Calculated properties

With DFT-LDA, we obtain for Ta₂SSe₃ in #160 (remark: doubtful: it includes the strain energy of another functional's geometry) an E_f of -0.93 eV/atom.
Calculations on Cu₂Cr₃NbO₈ in #186 with PBE+U yield an E_f of -2.09 eV/atom.
Calculations on Ti₃Fe₃Sn₂ in #187 with MACE-MPA-0 (machine-learned potential) yield an elastic modulus C44 of 13.25 GPa, a Poisson's ratio (Hill) of 0.376, a longitudinal sound speed in the polycrystalline material of 4.204 km s⁻¹, a transverse acoustic velocity v_T in polycrystalline form of 1.875 km s⁻¹ and an elastic Debye temperature θ_D of 248.9 K.
With GGA-PBEsol, we obtain for sphalerite-type cadmium(II) telluride (remark: doubtful) a one-third of the trace of the high-frequency dielectric tensor of 9.510 and an orientationally averaged refractive index in the long-wavelength limit of 3.084. Experimentally, it has an electronic permittivity of 7.3 (single crystal, 293 K, polished on pitch, infrared reflectivity) and a refractive index of 2.6 (at 10000 nm).
Calculations on SiSn in Pmma with PBE0 yield a theoretical min. direct gap of 0.203 eV.
With PW91, we obtain for ScAlN2 in R-3m (+2% biaxial strain in the (11-20) plane) a CBM effective mass of 0.40 m_0.
Calculations on TaCo₃ in #166 (at 5 GPa) with r²SCAN yield an electronic density of states near the Fermi level (within about 0.4 eV) of 0.845 states/eV per atom.
Calculations on TiHf₂O₆ in #21 with GGA-PBEsol yield an average volume per atom of 22.7 Å^3/atom.
With GGA-PBE, we obtain for Ba3ZrTi2O9 in Cmmm (+1.5% uniaxial strain along [100]) a distance from O to its farthest first-shell neighbor of 2.134 Å and an average transverse strain of -0.335 %.
Calculations on Sr₂LuNi₃O₇ in #25 with PBE+U yield a maximum spin magnetic moment on a single atom of 1.660 μB.
Calculations on CuRuMoNi in F-43m with GGA-PBE yield an electronic density of states near the Fermi level (within about 0.2 eV) of 1.109 states/eV per atom and a Fermi-surface average of v_F of 2.198 10⁵ m/s.
With PBE+D3(BJ), we obtain for TaSnTe4 in P2/m an electronic density of states near the Fermi level (within about 0.2 eV) of 0.425 states/eV per atom.
With GGA-PBEsol, we obtain for zinc metasilicate in #44 (started as Imm2) an average volume per atom of 8.8 Å^3/atom. Experimentally, ZnSiO3 (C2/c) has a volume of 11.05 Å³/atom (diffraction).
With optB88-vdW, we obtain for MoSeTe in #164 (-3.6% biaxial strain in the (0001) plane) an average volume per atom of 23.2 Å^3/atom.
With PBE+D3(BJ), we obtain for InCu₇O₄ in #10 an average volume per atom of 14.2 Å^3/atom.
Calculations on Pt₂PdNiSi₄ in #6 (+2% biaxial strain in the (100) plane) with GGA-PBEsol yield a distance from Si to its farthest first-shell neighbor of 2.734 Å and a lattice strain Δd/d_0 of the (100) planes of -1.676 %.
With GGA-PBE, we obtain for magnesium metasilicate in #44 (started as Imm2) (remark: doubtful: it includes the strain energy of another functional's geometry) an E_f of -2.54 eV/atom. As measured, MgSiO3 (phase not stated) has a formation enthalpy of -370.2 kcal/mol (298 K).
Calculations on a 2D sheet of Bi₂Te₂Se with GGA-PBEsol yield a lowest zone-center optical phonon frequency (negative if imaginary) of 38.07 1/cm.
Calculations on Pd₃Nb₂Se₈ in #55 (-1% biaxial strain in the (001) plane) with HSE06@PBE yield a theoretical min. direct gap of 1.185 eV.
Calculations on Ca₂PbZrO₆ in #225 with LAK yield a harmonic average of the effective mass of holes over crystal directions of 1.354 m_0.
Calculations on SbScSeTe₂ in #160 with DFT-LDA yield an elastic modulus C44 of 33.68 GPa and a Poisson's ratio (Hill) of 0.238.
Calculations on alpha-quartz germanium oxide in #152 (+1.5% uniaxial strain along [11-20], other dimensions held) with rigid-ion Morse (force field) yield a strain-induced change in total energy of 0.613 meV atom⁻¹ and a uniaxial stress (tension positive) of 0.773 GPa.
With GGA-PBE, we obtain for MgCo₂Sn₂S₂ in #12 an average volume per atom of 17.7 Å^3/atom.
With SevenNet-0 (machine-learned potential), we obtain for CaCdCo₄O₈ in #216 (+2% biaxial strain in the (001) plane) a strain-induced change in total energy of 0.774 meV atom⁻¹ and a direction-averaged in-plane stress σ_ip (positive for tension) of 0.444 GPa.
With LAK, we obtain for elemental gallium in #64 (+0.5% biaxial strain in the (100) plane) a theoretical electronic band gap of 0.00 eV. Experimentally, unstrained Ga (Cmce) has a band gap of 0 eV (a metal, no gap).
Calculations on TaVO₅ in #12 with GGA-PBE yield a mean V-site bond distance (CN = 6) of 1.963 Å.
With DFT-LDA, we obtain for SbGaSe2Te in Pm (+4.5% uniaxial strain along [100], other dimensions held) (remark: doubtful: the gap is so narrow that the bands may be crossed or inverted) a theoretical min. direct gap of 0.365 eV.
Calculations on C11b Hf₂Cu (+2.4% uniaxial strain along [001]) with GGA-PBE yield an electronic density of states near the Fermi level (within about 0.2 eV) of 0.503 states/eV per atom, a Fermi-surface average of v_F of 3.933 10⁵ m/s, a strain-induced change in total energy of 3.306 meV atom⁻¹ and a uniaxial stress (tension positive) of 2.384 GPa.
With GFN1-xTB (tight binding), we obtain for W₆ZnSiSe₆ in #174 (remark: without LO-TO splitting) an ω_max(Γ) of 256 1/cm.
Calculations on Cd5Hg2S7 in R3m with GGA-PBEsol yield a ρ of 5.632 g/cm3, a mean NN distance of 2.530 Å, an a-axis lattice constant of 4.138 Å, a cell length c of 70.83 Å and a mean Hg-site bond distance (CN = 4) of 2.543 Å.
With PBE+D3, we obtain for CsBaSb4 in Pm (+1% biaxial strain in the (100) plane) a theoretical electronic band gap of 0.00 eV.
Calculations on Rb2Mg2SbBi in P4mm with PBE+D3(BJ) yield a harmonic average of the effective mass of holes over crystal directions of 0.441 m_0.